Simulation summary

VMoSiC₃ (P3m1, #156) was studied in BLYP, where its calculated bandgap energy equals 0.00 eV.
In₃Ga₃Al₄P₆As₄ (Cm, #8) (cell parameters taken from In₃Ga₃Al₄P₆Sb₄) was studied in rMS-RPBEl, where its calculated bandgap energy equals 0.66 eV.
Co₅NiSe₈ (cobalt nickel selenide) (F4̄3m, #216) (cell parameters taken from Co₅NiS₈) was studied in DFT (PBEsol), where its calculated bandgap energy equals 0.00 eV.
Within DD-PBE0, LiTiIrSn (F-43m) is found to have a calculated bandgap energy of 1.27 eV.
Within DFT (r2SCAN), ordered Ba₃Mg₀.₅Hg₀.₅ (I4/mmm, #139) is found to have a calculated bandgap energy of 0.00 eV.
Sc₃Ga₂Al₂N₇ (scandium gallium aluminum nitride) (R3m, #160) was studied in r2SCAN0, where its calculated bandgap energy equals 2.80 eV.
Within SOGGA, La₂NiGa₁₀ intermetallic (I4/mmm, #139) is found to have a calculated bandgap energy of 0.00 eV.
Experimentally, RuSi (P213) has a band gap of 0.31 eV (activated resistivity). RuSi (P63/mmc) was studied in hybrid DFT (HSE06), where its calculated bandgap energy equals 0.00 eV.